DFT results

GGA-PBE predicts that the PdNiGe2(100) surface in Pmn21 (3.5 Å film) has a mean density of states in a window of roughly ±0.2 eV centred on EF of 0.571 states/eV per atom. r²SCAN predicts that the (100) surface of TaMoC2 in Imm2 (7.4 Å film) has a mean density of states in a window of roughly ±0.2 eV centred on EF of 0.675 states/eV per atom. GGA-PBE gives a film, in (100) orientation, of Pt2Ni3 (about 8 Å thick ({211} on the underlying cubic axes), with Mn for the outermost Pt) a mean density of states in a window of roughly ±0.2 eV centred on EF of 1.175 states/eV per atom, a spin polarisation in the vicinity of the Fermi level of -64.70 % and a largest single-site spin moment (m_max) of 3.727 μ_B. GGA-PBE predicts that CoAl in R-3m has a mean density of states in a window of roughly ±0.2 eV centred on EF of 0.888 states/eV per atom, a Fermi velocity averaged over the Fermi surface of 3.336 10⁵ m/s and a spin polarisation in the vicinity of the Fermi level of -45.75 %. GGA-PBE gives the MoC(10-10) surface in P63/mmc (7.5 Å film) a mean density of states in a window of roughly ±0.2 eV centred on EF of 0.430 states/eV per atom. LDA predicts that the TaMo(010) surface in Cmmm (14.0 Å film) has a mean density of states in a window of roughly ±0.2 eV centred on EF of 0.790 states/eV per atom. GGA-PBE gives rutile VO2 a mean density of states in a window of roughly ±0.2 eV centred on EF of 0.515 states/eV per atom, a spin polarisation in the vicinity of the Fermi level of 96.49 % and a largest single-site spin moment (m_max) of 0.839 μ_B. r²SCAN gives the TiVGe4(110) surface in F222 (8.5 Å film) a mean density of states in a window of roughly ±0.2 eV centred on EF of 0.456 states/eV per atom, a spin polarisation in the vicinity of the Fermi level of 12.95 % and a largest single-site spin moment (m_max) of 1.678 μ_B. GGA-PBE gives BaMn2P2 in I4/mmm a mean density of states in a window of roughly ±0.2 eV centred on EF of 0.576 states/eV per atom, a spin polarisation in the vicinity of the Fermi level of -33.33 % and a largest single-site spin moment (m_max) of 1.695 μ_B. Experiment gives BaMn2P2 (ThCr2Si2-type tetragonal, I4/mmm) an ordered moment of 4.2 μB (powder, for Mn, neutron diffraction). LDA+SOC predicts that a sheet of HfSeTe in P3m1 (3 layers) has a mean density of states in a window of roughly ±0.2 eV centred on EF of 0.243 states/eV per atom. GGA-PBE gives the Ti2IrCo2Al(010) surface in Amm2 (5.6 Å film) a mean density of states in a window of roughly ±0.2 eV centred on EF of 0.911 states/eV per atom. LDA gives the beta-Sn(100) surface in I41/amd (11.9 Å film) a mean density of states in a window of roughly ±0.2 eV centred on EF of 0.498 states/eV per atom. LDA predicts that the B20 MnSi(001) surface in P213 (4.5 Å film) has a mean density of states in a window of roughly ±0.2 eV centred on EF of 0.733 states/eV per atom, a spin polarisation in the vicinity of the Fermi level of -27.99 % and a largest single-site spin moment (m_max) of 2.541 μ_B. GGA-PBE gives the AlCu(10-11) surface in R-3m (4.8 Å film) (remark: doubtful) a mean density of states in a window of roughly ±0.2 eV centred on EF of 0.483 states/eV per atom. PBEsol+D3(BJ) gives Li3Mg2 in C2/m a mean density of states in a window of roughly ±0.2 eV centred on EF of 0.441 states/eV per atom. MS2 predicts that the hcp Lu(0001) surface (13.7 Å film) has a mean density of states in a window of roughly ±0.2 eV centred on EF of 2.231 states/eV per atom. GGA-PBEsol gives a film, in (100) orientation, of Ni2GeSi (about 9 Å thick, with V for the outermost Ge) a mean density of states in a window of roughly ±0.2 eV centred on EF of 0.706 states/eV per atom, a spin polarisation in the vicinity of the Fermi level of 44.47 % and a largest single-site spin moment (m_max) of 1.505 μ_B. LDA gives the CoPd3Ni2(100) surface in C2/m (19.2 Å film) a mean density of states in a window of roughly ±0.2 eV centred on EF of 1.312 states/eV per atom, a spin polarisation in the vicinity of the Fermi level of -72.88 % and a largest single-site spin moment (m_max) of 1.982 μ_B. GGA-PBE gives the RuIrCo(100) surface in Imm2 (4.0 Å film) a mean density of states in a window of roughly ±0.2 eV centred on EF of 1.616 states/eV per atom, a spin polarisation in the vicinity of the Fermi level of -16.02 % and a largest single-site spin moment (m_max) of 1.699 μ_B. GGA-PBEsol gives the AuGa(001) surface in Pnma (9.5 Å film) a mean density of states in a window of roughly ±0.2 eV centred on EF of 0.358 states/eV per atom. GGA-PBEsol predicts that the TiVSi4(010) surface in Amm2 (8.6 Å film) has a mean density of states in a window of roughly ±0.2 eV centred on EF of 0.553 states/eV per atom. GGA-PBEsol gives the (110) surface of MoGeSi in I4mm (6.9 Å film) a mean density of states in a window of roughly ±0.2 eV centred on EF of 0.706 states/eV per atom. r²SCAN gives the BaFe2PAs(100) surface in I4mm (3.8 Å film) a mean density of states in a window of roughly ±0.2 eV centred on EF of 0.373 states/eV per atom, a spin polarisation in the vicinity of the Fermi level of 22.33 % and a largest single-site spin moment (m_max) of 2.582 μ_B. GGA-PBEsol predicts that the IrCo2Pt(100) surface in I-4m2 (5.5 Å film) has a mean density of states in a window of roughly ±0.2 eV centred on EF of 1.724 states/eV per atom and a spin polarisation in the vicinity of the Fermi level of -44.86 %.